Q: What does PBE give for RbAcS$_{2}$ (R-3m)?
A: The theoretical density is 4.69 g cm⁻³, the energy above the lowest-energy combination of other phases is -136 meV atom⁻¹ and the cohesive energy E$_{c}$ is 4.54 eV atom⁻¹.

Q: What does r2SCAN give for TiGa (Cmcm)?
A: The formation energy from the elements is -0.48 eV atom⁻¹.

Q: What does r2SCAN give for RhPSe (P213)?
A: The theoretical density is 7.15 g cm⁻³, the energy above the lowest-energy combination of other phases is 20 meV atom⁻¹ and the cohesive energy E$_{c}$ is 4.52 eV atom⁻¹.
In the lab, RhPSe (P213) shows a density of 7.26 g/cm³ (pyrite type, 298 K, ordered, X-ray density).

Q: What does r²SCAN+rVV10 give for FeSBr (Pca21)?
A: The formation energy from the elements is -0.53 eV atom⁻¹.

Q: What does PBE give for Fe$_{3}$Co$_{2}$ (Pnma)?
A: The net magnetic moment μ is 2.29 μ_B/atom.

Task: estimate the r²SCAN+rVV10 result for Lu$_{2}$SF$_{4}$ (R-3m).
Answer: formation energy from the elements -3.90 eV atom⁻¹

Task: estimate the a learned potential, which relaxed it where DFT didn't result for Li$_{2}$MnIrO$_{6}$ (R3).
Answer: relaxed volume (MLIP only) 9.14 Å³/atom, MLIP formation energy of the MLIP-relaxed structure -1.470 eV atom⁻¹ and energy above the hull after geometry optimization with a machine-learning force field alone 132 meV atom⁻¹

Task: estimate the HSE06 result for orthorhombic SiS$_{2}$.
Answer: calculated E$_{g}$ 3.84 eV

Q: What does r2SCAN give for BaV$_{2}$OF$_{6}$ (Cc)?
A: The theoretical density is 4.65 g cm⁻³, the cohesive energy E$_{c}$ is 5.42 eV atom⁻¹ and the N(E$_{F}$) is 0.446 per eV per atom.

Task: estimate the r²SCAN+rVV10 result for CdIn$_{4}$Sb$_{4}$Se (R3m).
Answer: formation energy from the elements -0.29 eV atom⁻¹

Q: What does PBE give for Ta$_{5}$Nb$_{5}$B$_{7}$C$_{3}$ (Amm2)?
A: The average volume per atom is 11.5 Å³/atom.

Q: What does PBE give for ScHSe (P6$_{3}$/mmc)?
A: The formation energy from the elements is -1.19 eV atom⁻¹.

Task: estimate the r2SCAN result for FeO(OH) (R3m).
Answer: maximum local magnetic moment 3.88 μ_B, saturation magnetisation μ_0M_s 0.80 T and energy gain of the FM state over the most stable alternative spin configuration -239 meV per magnetic atom
When FeO(OH) (Pnma) is measured, the ordered moment is 3.64 μB (for Fe, 64.8 K, neutron powder diffraction). When FeO(OH) (goethite, Pnma) is measured, the saturation magnetisation is 0.0025 T (weak moment from uncompensated spins at vacancies).

Q: What does r2SCAN give for CaHf(BO$_{3}$)$_{2}$ (P6$_{3}$/m)?
A: The formation energy from the elements is -3.18 eV atom⁻¹.

Q: What does r2SCAN give for BaNi$_{2}$Sn$_{2}$ (C2/m)?
A: The net magnetic moment μ is 0.00 μ_B/atom.

Task: estimate the r²SCAN+rVV10 result for NiSc$_{7}$Br$_{12}$ (R-3).
Answer: average volume per atom 25.9 Å³/atom

Task: estimate the an independent-particle absorption spectrum (r²SCAN, shifted to HSE06's gap) result for KLaO2 (R-3m) (gap: HSE06, wavelength: 589, thickness: 500).
Answer: calculated optical absorption edge minus bandgap 0.02 eV, difference in optical absorption threshold between polarizations 0.24 eV, α(589 nm) 0.00 per μm, theoretical maximum solar cell efficiency for a film 500 nm thick 0.0 %, refractive index at 589 nm 1.87 and birefringence value (Δn) at λ = 589 nm 0.100

Q: What does r2SCAN give for BeMnO$_{2}$ (I-42d)?
A: The maximum local magnetic moment is 3.85 μ_B, the saturation magnetisation μ_0M_s is 0.00 T and the energy gain of the FM state over the most stable alternative spin configuration is -296 meV per magnetic atom.

Task: estimate the PBE result for Ca$_{2}$TaN$_{3}$ (Cmc2$_{1}$).
Answer: net magnetic moment μ 0.00 μ_B/atom

Task: estimate the r2SCAN result for GdAlSi2 (P-3m1).
Answer: theoretical density 5.02 g cm⁻³, energy above the lowest-energy combination of other phases 7 meV atom⁻¹, cohesive energy E$_{c}$ 4.73 eV atom⁻¹ and N(E$_{F}$) 0.23 per eV per atom

Q: What does PBE give for Cs4AuI3 (Pm-3m)?
A: The theoretical density is 3.91 g cm⁻³, the energy above the lowest-energy combination of other phases is 8 meV atom⁻¹ and the cohesive energy E$_{c}$ is 2.48 eV atom⁻¹.

Q: What does r2SCAN give for HfFe$_{6}$Ga$_{6}$ (C2/m)?
A: The maximum local magnetic moment is 2.60 μ_B, the saturation magnetisation μ_0M_s is 0.88 T, the magnitude of the spin polarization at the Fermi level is 19 % and the energy gain of the FM state over the most stable alternative spin configuration is 57 meV per magnetic atom.

Q: What does HSE06 give for Tl2AgI3 (R-3)?
A: The calculated lowest direct bandgap is 3.29 eV.

Q: What does r²SCAN+rVV10 give for Sr$_{3}$Mn$_{5}$As$_{4}$Se$_{2}$ (Cm)?
A: The maximum local magnetic moment is 4.18 μ_B, the saturation magnetisation μ_0M_s is 0.17 T and the energy gain of the FM state over the most stable alternative spin configuration is -268.3 meV per magnetic atom.